Cs2SeCl6 (Fm-3m): theory against experiment

Lattice constant a: experiment: 10.26 Å (cubic) | calculated: r2SCAN 10.4 Å; HSE06 10.56 Å; PBEsol 10.25 Å
Volume: experiment: 30.00 Å³/atom (diffraction) | calculated: PBE 33.66 Å³/atom; PBEsol 29.9 Å³/atom; r2SCAN 31.24 Å³/atom; HSE06 32.75 Å³/atom; PET-OMat-S (machine-learned potential) 33.63 Å³/atom; r2SCAN+rVV10 29.52 Å³/atom; LDA 26.04 Å³/atom